formula	symmetry	case	lab value	functional	volume [Å³ per atom]
MgScAlO4	R3m, #160	+1.6% uniaxial strain along [11-20]	-	rigid-ion Morse (force field)	10.8
Ti12In2TlSn	P-6m2, #187	+2.25% uniaxial strain along [0001]	-	PET-MAD-S 1.6 (machine-learned potential)	18.2
Ge3C	P3m1, #156	-	-	DFT (PBE)	19.3
Nb3AlCN3	Pmm2, #25	-	-	DFT (PBE)	10.5
GaAlAsSb	R3m, #160	+1.5% biaxial strain in the (0001) plane	-	DFT (PBEsol)	26.3
PtHgPb4	I422, #97	-	-	DFT (PBEsol)	25.5
BaPtSi3	I4mm	-1.5% uniaxial strain along [001]	-	RPBE	20.3
rhombohedral germanium(II) telluride	-	-	GeTe (Fm-3m): volume = 26.81 Å³/atom (diffraction)	rev-vdW-DF2	27.6
Hf3V2Se6Te4	P3m1, #156	-	-	PBE+D3(BJ)	24.0
LaGeGa	I-4m2	-	-	DFT-LDA	21.9
indium(II) sulfide	Fm-3m, #225	-	InS (Pnnm): volume = 23.29 Å³/atom (diffraction)	DFT (PBE)	23.0
HfSiC2	P6_3mc, #186	-0.8% biaxial strain in the (0001) plane	-	DFT (PBE)	13.2